Calculated properties

r²SCAN run on alpha-Sr2V2O7 in P-1 finished: computed E_g = 3.82 eV; vs measured: band gap 2.97 eV (powder, UV-visible absorption edge)
HSE06 run on NbLi3O4 in Fmm2, orthorhombic finished: computed E_g = 2.99 eV
HSE06 run on CdCuRbI6 in P2, monoclinic finished: computed E_g = 1.73 eV
r²SCAN+rVV10 run on Sn3KP3 in P3m1, trigonal finished: computed E_g = 0.00 eV
DD-RSH-CAM with spin-orbit coupling run on Na2SbAsSe4 in C2 finished: computed E_g = 1.01 eV
r²SCAN run on Ni5PaH in F-43m, cubic finished: computed E_g = 0.00 eV
DD-r²SCANH with spin-orbit coupling run on CaCs2H4 in I4/mmm, tetragonal finished: computed E_g = 5.51 eV
HSE06 run on Ca3CoC3N3 in R-3c, rhombohedral finished: computed E_g = 0.58 eV
r²SCAN+rVV10 run on Pb2SnF6 in Pnma finished: computed E_g = 3.83 eV
r²SCAN+rVV10 run on PtTi3N in P4/mbm, tetragonal finished: computed E_g = 0.00 eV
HSE06 run on BaNaSeF in P4/nmm, tetragonal finished: computed E_g = 3.86 eV
HSE06 run on AlSrGeH in P3m1, trigonal finished: computed E_g = 1.22 eV
r²SCAN run on ordered Cd0.5Zn0.5S2C2N2 in C2, monoclinic finished: computed E_g = 3.81 eV
HSE06 run on CoPS in Pca21, orthorhombic finished: computed E_g = 2.12 eV; vs measured: CoPS (pyrite-type derivative, tetragonal): band gap 0.4 eV (298 K)
HSE06 run on ordered W0.25Mo0.75Se0.5S1.5 in P-6m2, hexagonal finished: computed E_g = 1.04 eV
HSE06 run on BiCuBa2 in Fm-3m, cubic finished: computed E_g = 0.46 eV
HSE06 run on Ca2SrSb2 in P-3m1, trigonal finished: computed E_g = 1.73 eV
r²SCAN run on HfZrTc in I4mm finished: computed E_g = 0.00 eV
optB86b-vdW run on NbS2Br2 in C2/m finished: computed E_g = 1.30 eV
r²SCAN run on BaNb2O5 in Pmma finished: computed E_g = 0.00 eV
r²SCAN run on LiZr3Fe8 in P-4m2 finished: computed E_g = 0.00 eV
HSE06 run on Si2H2Te in P21/m finished: computed E_g = 1.79 eV
r²SCAN+rVV10 run on K4S3Cl2 in Pmc21, orthorhombic finished: computed E_g = 1.62 eV
r²SCAN+rVV10 run on Ti2Pb3O7 in Imm2, orthorhombic finished: computed E_g = 1.87 eV
HSE06 run on LiF in R3m, rhombohedral finished: computed E_g = 10.05 eV; vs measured: LiF (rock-salt, Fm-3m): band gap 14.0 eV (approximate)
r²SCAN+rVV10 run on InBiTe2 in R-3m, rhombohedral finished: computed E_g = 0.00 eV
HSE06 run on Pb3TiO6 in Cm finished: computed E_g = 2.58 eV
r²SCAN+rVV10 run on Ir2PtBe4 in I4/mmm finished: computed E_g = 0.00 eV
DD-r²SCANH with spin-orbit coupling run on RbIBr2 in I4/mcm, tetragonal finished: computed E_g = 2.96 eV
r²SCAN run on ScBi2O4I in P4/mmm, tetragonal finished: computed E_g = 1.92 eV
HSE06 run on NbAlN2 in P63/mmc, hexagonal finished: computed E_g = 1.48 eV
r²SCAN run on HgRb2O2 in R-3m, rhombohedral finished: computed E_g = 2.50 eV